First-principles data

crystal  space group  system  functional  remark  top zone-centre optical mode [cm^-1]  measured
rhombohedral Sc2SnSb  R-3m  -  LDA  without LO-TO splitting  254  -
SnSi3O8  Cmmm  -  PBEsol  without LO-TO splitting  892  -
trigonal As2Se3  P-3m1  4 GPa  rev-vdW-DF2  without LO-TO splitting  260  -
monoclinic Ba2Nb2O7  C2/m  12 GPa  HSE06  without LO-TO splitting  888  -
monoclinic ordered Bi2Te0.5Se2.5  Cm  -  r2SCAN+D3(BJ)  without LO-TO splitting  177  -
rhombohedral Sc2SbTe  R-3m  -  PBEsol  without LO-TO splitting  224  -
rhombohedral MgGa2HfO6  R3  uniaxial [11-20] strain of +1.2%  PBEsol  without LO-TO splitting  667  -
tetragonal LuOsSi3  I4mm  -  MACE-MPA-0 (machine-learned potential)  without LO-TO splitting  411  -
cubic MoNiAl2  Fm-3m  under biaxial strain of +3% in the (001) plane  MACE-MPA-0 (machine-learned potential)  without LO-TO splitting  320  -
monoclinic HfSnSe2Te2  Pm  -  r2SCAN+D3(BJ)  without LO-TO splitting  204  -
dolomite-type CdMgC2O6  R-3  -  r2SCAN  without LO-TO splitting  1435  -
tetragonal Sb2O3  P-42_1c  -  PBEsol  without LO-TO splitting  650  Sb2O3 (Pccn): highest zone-centre phonon 683.3 cm⁻¹ (powder, Raman)
Fe2CuAl3  P4/mmm  +1.5% uniaxial strain along [110], other dimensions held  PBEsol  without LO-TO splitting  375  -
InGaPSb  R3m  -  MACE-MPA-0 (machine-learned potential)  without LO-TO splitting  332  -
rhombohedral ZnSnP2  R3m  -  PET-MAD-S 1.6 (machine-learned potential)  without LO-TO splitting  337  -
hexagonal LiSrP  P-6m2  under biaxial strain of -2.4% in the (11-20) plane  PBEsol  without LO-TO splitting  463  -
trigonal Ge6SSeTe4  P3m1  under biaxial strain of -2% in the (0001) plane  r2SCAN+rVV10  without LO-TO splitting  243  -
trigonal ordered MgSe0.5Te0.5  P3m1  strained +2.25% in shear between [0001] and [1-100]  r2SCAN  without LO-TO splitting  296  -
Au3Cu  I4/mmm  +1.2% biaxial strain in the (100) plane  EAM (force field)  without LO-TO splitting  169  -
hexagonal ScInS2  P6_3/mmc  -  PBEsol  without LO-TO splitting  361  -
orthorhombic ordered Cd0.25Hg0.75Te  Amm2  strained +5.4% in shear between [001] and [100]  PBEsol  without LO-TO splitting  146  -
C3BrN  P21/m  -  PBEsol+D3  without LO-TO splitting  2266  -
orthorhombic Ta2Nb2AsN3  Pmm2  -  r2SCAN  without LO-TO splitting  547  -
orthorhombic MgZrCo  Cmcm  9 GPa  r2SCAN  without LO-TO splitting  325  -
cubic Gd3ScC  Pm-3m  constrained to the Gd3ScO lattice  HSE06  without LO-TO splitting  215  -
tetragonal BiTaSe4  I4_1/a  -  r2SCAN+D3(BJ)-ATM  without LO-TO splitting  261  -
tetragonal CaPtGeSi2  I4mm  -  HISS  without LO-TO splitting  355  -
SnCuP  P-62m  -  PBEsol  without LO-TO splitting  226  -
rhombohedral LiN3  R-3m  -  PET-OMAD-S (machine-learned potential)  without LO-TO splitting  2238  LiN3 (C2/m): highest zone-centre phonon 2092 cm⁻¹ (infrared-active asymmetric azide stretch)
orthorhombic Tl4As3Bi  Amm2  -  PET-OMAD-S (machine-learned potential)  without LO-TO splitting  177  -
cubic Hf3SnO8  P-43m  -  r2SCAN  without LO-TO splitting  735  -
orthorhombic Cd5Hg2S6Se  Imm2  uniaxial [100] strain of +2%  Stillinger-Weber (force field)  without LO-TO splitting  379  -